r2SCAN run on orthorhombic ScCrMn (Amm2) finished: largest atomic magnetic moment = 3.61 μB, net magnetization = 0.00 T, magnitude of the spin polarisation of the Fermi-level density of states = 0.00 %
r2SCAN run on cubic beryllium telluride (F4̄3m) finished: r2SCAN electron-phonon coupling constant λ at a doping of 0.1 holes per atom = 0.41, logarithmic average phonon frequency ω_log at 0.1 holes per atom in r2SCAN = 23.2 meV, superconducting critical temperature T_c at a hole doping of 0.1 per atom (anisotropic theory, r2SCAN) = 0.9 K, r2SCAN-calculated critical temperature for superconductivity at a hole doping level of 0.1 per atom = 1.0 K
r²SCAN+U run on (112̄) monoclinic NiCrO₄·H₂O surface (C2/c) finished: valence band maximum below the vacuum level = 6.87 eV
r²SCAN+rVV10 run on monoclinic PrY₃S₆ (P2₁/m) finished: theoretical density = 4.21 g/cm³, energy above the convex hull of competing phases = -9 meV per atom
isotropic Eliashberg theory in r²SCAN run on La2Ni3ZnSi4 (P-4m2), spin-orbit: if heavy finished: superconducting T_c within the isotropic approximation to Eliashberg theory = 0.1 K
r²SCANh run on double perovskite Ba₂LuSbO₆ finished: high-frequency relative permittivity = 3.86, minimum optical phonon frequency at q = 0 = 74 cm^-1, highest zone-centre phonon wavenumber with the longitudinal-optical (LO) correction = 775 cm^-1
phonons alone in r²SCAN, at 300 K run on monoclinic Sc₆GeS₅ (C2/m) finished: r2SCAN electron mean free path at 300 K, including any spin-orbit correction = 5.3 nm, resistivity due to phonon scattering at 300 K, calculated with the r2SCAN functional and any correction for spin-orbit interaction = 24.76 micro-ohm cm
anisotropic Eliashberg theory in r²SCAN run on orthorhombic Ba₂AuIn₅ (Cmcm) finished: T_c (anisotropic Eliashberg, r2SCAN) = 0.2 K
r2SCAN run on Ca2TiSnSi2O10 (P-1) finished: bulk modulus B_0 = 128 GPa
r²SCAN, intrinsic part, bands filled at 300 K run on hexagonal HfBiH (P6̄m2) finished: r2SCAN spin Hall conductivity with spin polarization parallel to the spin current = 17 ħ/e S/cm, spin Hall conductivity σ_SH from the r2SCAN meta-GGA = -35 ħ/e S/cm
r2SCAN run on D022-TiGa₃ (I4/mmm) finished: atomic volume = 15.5 Å3/atom; vs experimental value: volume 15.67 Å³/atom (diffraction)
r²SCAN+U run on monoclinic Sr₂VCl₆ (P2₁/c) (remark: the magnetic order is undecided) finished: largest atomic magnetic moment = 2.47 μB, net magnetization = 0.15 T, energetic preference for ferromagnetism over the lowest-lying alternative ordering = 0.0 meV per magnetic atom
r2SCAN run on hexagonal Ti₂Ge (P6₃/mmc) finished: theoretical density = 5.96 g/cm³, energy above the convex hull of competing phases = 63 meV per atom, cohesive energy (E_coh) = 5.02 eV atom⁻¹, total DOS at the Fermi energy = 0.08 per eV per atom
DD-r²SCANH with spin-orbit coupling run on rhombohedral aluminum monoselenide (R3m) finished: DD-r2SCANH minimum direct gap minus fundamental gap = 1.20 eV
TASK run on Ca3SnTe4 (R-3m) finished: calculated TASK band gap indirectness (E_dir − E_g) = 0.18 eV
r²SCANh run on Ca2Ti3O8 (C2/m) finished: magnetic moment per atom = 0.00 μB per atom